First-principles data

We ran DFT (r2SCAN) on Ca2Cu4S3Se (Cm, #8) and found that its unit cell dimension a is 14.80 angstrom, its b-axis length is 3.937 angstrom, its unit cell dimension c is 6.830 angstrom, its volumetric mass density is 4.782 g/cm^3, its ⟨d_NN⟩ is 2.459 angstrom and its β (conventional cell) is 117.3 deg.
When SSe3Sn5Te (R3m, #160) (+0.75% axial strain in the [0001] direction) is calculated with DFT (r2SCAN), the unit cell dimension a is 4.253 angstrom, the unit cell dimension c is 54.25 angstrom, the volumetric mass density is 5.804 g/cm^3, the ⟨d_NN⟩ is 2.889 angstrom, the min. Se–1NN distance is 2.873 angstrom and the maximum distance from Se to its first-shell neighbors is 3.225 angstrom.
When B2 LiPd is calculated with DFT (r2SCAN), the unit cell dimension a is 2.960 angstrom, the volumetric mass density is 7.259 g/cm^3 and the ⟨d_NN⟩ is 2.563 angstrom. Experimentally, it has a = 2.986 Å (diffraction).
We ran DFT (r2SCAN) on MgScNO (P4/mmm) (-1.2% uniaxial strain along [001]) and found that its unit cell dimension a is 3.124 angstrom, its unit cell dimension c is 4.318 angstrom, its volumetric mass density is 3.911 g/cm^3, its ⟨d_NN⟩ is 2.159 angstrom, its min. O–1NN distance is 2.159 angstrom and its maximum distance from O to its first-shell neighbors is 2.209 angstrom.
When TiIrCoAl (F-43m) is calculated with DFT (r2SCAN), the unit cell dimension a is 5.992 angstrom, the volumetric mass density is 10.07 g/cm^3, the ⟨d_NN⟩ is 2.595 angstrom, the min. Ti–1NN distance is 2.595 angstrom and the maximum distance from Ti to its first-shell neighbors is 2.595 angstrom.
When MoCo2 (Cmcm) (at 5 GPa) is calculated with DFT (r2SCAN), the unit cell dimension a is 2.581 angstrom, the b-axis length is 13.18 angstrom, the unit cell dimension c is 4.077 angstrom, the volumetric mass density is 10.24 g/cm^3, the ⟨d_NN⟩ is 2.509 angstrom and the min. Mo–1NN distance is 2.504 angstrom.
We ran DFT (r2SCAN) on delafossite CuGaO2 (R-3m) (at 2.5 GPa) and found that its unit cell dimension a is 2.948 angstrom, its unit cell dimension c is 17.11 angstrom, its volumetric mass density is 6.394 g/cm^3, its ⟨d_NN⟩ is 1.877 angstrom, its min. O–1NN distance is 1.844 angstrom and its maximum distance from O to its first-shell neighbors is 1.978 angstrom. When CuGaO2 (R-3m) at ambient pressure is measured, the density is 6.034 g/cm³ (X-ray). When CuGaO2 (R-3m) at ambient pressure is measured, a = 3.028, c = 17.112 Å (diffraction).
When CoNi4Pd (Cmmm, #65) ((001) plane strained biaxially by +2.25%) is calculated with DFT (r2SCAN), the unit cell dimension a is 3.664 angstrom, the b-axis length is 10.90 angstrom, the unit cell dimension c is 3.471 angstrom, the volumetric mass density is 9.586 g/cm^3, the ⟨d_NN⟩ is 2.465 angstrom and the min. Co–1NN distance is 2.523 angstrom.
We ran hybrid DFT (HSE06) on CsH4KRb2 (P4/mmm, #123) ((001) plane strained biaxially by -1.5%) and found that its unit cell dimension a is 5.981 angstrom, its unit cell dimension c is 6.098 angstrom, its volumetric mass density is 2.641 g/cm^3, its ⟨d_NN⟩ is 2.990 angstrom, its min. H–1NN distance is 2.990 angstrom and its maximum distance from H to its first-shell neighbors is 3.049 angstrom.
We ran DFT (r2SCAN) on Au2KRbSSe (Amm2, #38) ((001) plane strained biaxially by +0.5%) and found that its unit cell dimension a is 6.754 angstrom, its b-axis length is 6.645 angstrom, its unit cell dimension c is 8.172 angstrom, its volumetric mass density is 5.701 g/cm^3, its ⟨d_NN⟩ is 2.690 angstrom and its min. S–1NN distance is 2.319 angstrom.
We ran DFT (r2SCAN) on HfNZr (P3m1, #156) and found that its unit cell dimension a is 3.258 angstrom, its unit cell dimension c is 5.212 angstrom, its volumetric mass density is 9.836 g/cm^3 and its ⟨d_NN⟩ is 2.262 angstrom.
We ran DFT (r2SCAN) on B2CTe (I-42d) (at 5 GPa) and found that its unit cell dimension a is 4.542 angstrom, its unit cell dimension c is 8.693 angstrom, its volumetric mass density is 5.973 g/cm^3, its ⟨d_NN⟩ is 1.838 angstrom and its average Te-site bond length (4 nearest neighbors) is 2.273 angstrom.
When L12 PtNi3 (Pm-3m) is calculated with DFT (r2SCAN), the unit cell dimension a is 3.623 angstrom, the volumetric mass density is 12.96 g/cm^3, the ⟨d_NN⟩ is 2.562 angstrom, the min. Pt–1NN distance is 2.562 angstrom and the maximum distance from Pt to its first-shell neighbors is 2.562 angstrom. When it is measured, a = 3.67 Å (cP4).
When GaCl (Cmcm) (+1.6% uniaxial strain along [001]) is calculated with rVV10, the unit cell dimension a is 3.819 angstrom, the unit cell dimension c is 4.860 angstrom, the volumetric mass density is 3.398 g/cm^3, the ⟨d_NN⟩ is 2.470 angstrom, the min. Cl–1NN distance is 2.470 angstrom and the maximum distance from Cl to its first-shell neighbors is 2.470 angstrom.
When BaN2Ti (I-42d, #122) is calculated with DFT (r2SCAN), the unit cell dimension a is 5.783 angstrom, the unit cell dimension c is 8.152 angstrom, the volumetric mass density is 5.194 g/cm^3, the ⟨d_NN⟩ is 2.136 angstrom and the mean separation ⟨d⟩ between barium and its 4 closest neighbors is 2.776 angstrom.
We ran hybrid DFT (HSE06) on AsB2N (P-4m2, #115) ((001) plane strained biaxially by +1.5%) and found that its unit cell dimension a is 3.016 angstrom, its unit cell dimension c is 4.237 angstrom, its volumetric mass density is 4.763 g/cm^3, its ⟨d_NN⟩ is 1.788 angstrom, its min. B–1NN distance is 1.724 angstrom and its maximum distance from B to its first-shell neighbors is 1.724 angstrom.